PBEsol run on Ba3Ti2SnO9 (P4/mmm), at 4 GPa (remark: doubtful) finished: hole effective mass (harmonic mean over directions) = 1.339 m₀
PBE run on 0D Cs₄PbI₆ finished: average volume per atom = 54.4 Å^3/atom
GFN1-xTB (tight binding) run on TaSi₃C₄ (P3m1, no. 156) finished: average volume per atom = 11.9 Å^3/atom
PBEsol run on wurtzite InN (P63mc) finished: average volume per atom = 15.5 Å^3/atom; vs experimental value: volume 15.39 Å³/atom (diffraction)
WC run on cubic STO (Pm-3m, no. 221), (001) in-plane biaxial strain of +1% finished: calculated minimum direct band gap = 2.101 eV; vs experimental value: unstrained SrTiO3 (cubic perovskite, Pm-3m): smallest direct gap 3.75 eV
GFN1-xTB (tight binding) run on platinum disulfide (Pa-3, no. 205) finished: density of states within about 0.4 eV of the Fermi energy = 0.537 states/eV per atom, structural energy difference relative to the P63mc form = -214.3 meV per atom
r2SCAN run on HgBe₃S₂Se₂ (Pmm2, no. 25), (010) in-plane biaxial strain of +1% finished: lattice constant a = 3.688 Å, b-axis length = 3.663 Å, unit-cell edge length c = 11.02 Å, theoretical density = 5.016 g/cm3, average nearest-neighbor distance = 2.236 Å, shortest Be–neighbor distance in the first coordination shell = 2.154 Å
PET-OMat-S (machine-learned potential) run on Ti₂InS₃ (P-3m1, no. 164) finished: lowest zone-center optical phonon frequency (negative if imaginary) = -25.13 1/cm
PBE run on mercury indium selenide (I-4, no. 82), (001) in-plane biaxial strain of +0.75% finished: hole effective mass (harmonic mean over directions) = 0.219 m₀, energy difference ΔE with respect to the unstrained lattice = 0.306 meV per atom, average in-plane stress (σ_xx + σ_yy)/2 (tensile > 0) = 0.228 GPa
PET-MAD-S 1.6 (machine-learned potential) run on La2Au2GePb (P3m1) finished: formation enthalpy = -0.83 eV per atom
LDA run on Ag3AsS3 (R3c), -3% uniaxial strain along [0001] finished: hole effective mass (harmonic mean over directions) = 0.454 m₀
LDA run on ordered BaZr₀.₅Ti₀.₅O₃ (Fm-3m, no. 225), -1.5% [110] uniaxial strain finished: energy difference ΔE with respect to the unstrained lattice = 2.680 meV per atom, stress along the uniaxial loading direction (positive for tension) = -4.231 GPa
PET-OMat-S (machine-learned potential) run on CoPd₂Ni (P3m1, no. 156) finished: elastic constant C44 = 45.99 GPa, Poisson's ratio (Voigt–Reuss–Hill average) = 0.345, v_L (polycrystal) = 4.957 km s⁻¹, polycrystalline transverse sound velocity = 2.413 km s⁻¹, Debye temperature (elastic) = 340.7 K
SevenNet-l3i5 (machine-learned potential) run on CuZnO₂ (P-4m2, no. 115) finished: average volume per atom = 12.1 Å^3/atom
PBE+U run on Na6Mn2O5 (P42/mnm) finished: formation enthalpy = -1.52 eV per atom
r2SCAN+rVV10 run on BaCl2 (P-62m) (remark: doubtful: it includes the strain energy of another functional's geometry) finished: structural energy difference relative to the Pnma form = 1.60 meV per atom